Simulation summary

We ran SevenNet-0 (machine-learned potential) on CsF4H2K in I422, tetragonal and found that its volume is 17.1 Å3/atom.
We ran WC on CsAlBr4 in Pnma and found that its volume is 36.8 Å3/atom. When it is measured, the volume is 38.05 Å³/atom (293 K, diffraction).
When Cd3S2Se in Imm2, orthorhombic is calculated with Stillinger-Weber (force field), the volume is 25.8 Å3/atom.
We ran GFN1-xTB (tight binding) on Sn3Si5Ge4 in P31m and found that its volume is 25.2 Å3/atom.
When B3 silver bromide is calculated with r2SCAN+D3(BJ), the volume is 29.8 Å3/atom. In the lab, AgBr (Fm-3m) shows a volume of 24.04 Å³/atom (diffraction).
We ran GFN1-xTB (tight binding) on In4As3P in P-43m and found that its volume is 27.7 Å3/atom.
When P2Y in Pnma, orthorhombic is calculated with r2SCAN, the volume is 19.0 Å3/atom.
When C4GeSi3Sn2 in P3m1, trigonal is calculated with PET-OMat-S (machine-learned potential), the volume is 14.7 Å3/atom.
We ran PBEsol on Hf3InN4 in Pm-3m, cubic and found that its volume is 11.8 Å3/atom.
When BaO6SrTiZr in Pmm2, orthorhombic is calculated with SevenNet-0 (machine-learned potential), the volume is 13.9 Å3/atom.
We ran PBE on AgCu6KO4 in R-3m, rhombohedral and found that its volume is 16.3 Å3/atom.
We ran PBEsol on PbS2Sn in Amm2, orthorhombic and found that its volume is 24.0 Å3/atom.